Task: estimate the HSE06@PBE result for sodium tantalate (R3c).
Answer: calculated band gap 4.81 eV
Experiment gives NaTaO3 (perovskite, Pnma) a band gap of 4.0 eV (powder, diffuse reflectance).

Q: What does DFT (PBEsol) give for the (100) facet of TiNbSi4 (Pmma) (film thickness 5.4 Å)?
A: The calculated band gap is 0.00 eV.

Task: estimate the DFT (PBE) result for the (11-20) facet of SnCSi6 (R3m) (film thickness 11.3 Å).
Answer: calculated band gap 0.00 eV

Task: estimate the RPBE+D3 result for an atomically thin sheet of germanium diselenide (P-3m1) (3 ML).
Answer: calculated band gap 0.00 eV
As measured, bulk GeSe2 (P21/c) has a band gap of 2.74 eV (at an unstated temperature).

Q: What does DFT (PBE) give for the (101) facet of white tin (tin) (film thickness 22.7 Å)?
A: The calculated band gap is 0.00 eV.
When bulk Sn (I41/amd) is measured, the band gap is 0 eV (a metal, no gap).

Q: What does DFT (PBE) give for the (100) facet of GeSiO4 (Cmmm) (film thickness 12.3 Å)?
A: The calculated band gap is 2.61 eV.

Q: What does HSE06@PBE give for the (110) facet of LuNaSSe (I41md) (film thickness 11.9 Å)?
A: The calculated band gap is 3.20 eV.

Q: What does HSE06+D3(BJ)-ATM give for Sc3Ga2N5 (Immm)?
A: The calculated band gap is 2.17 eV.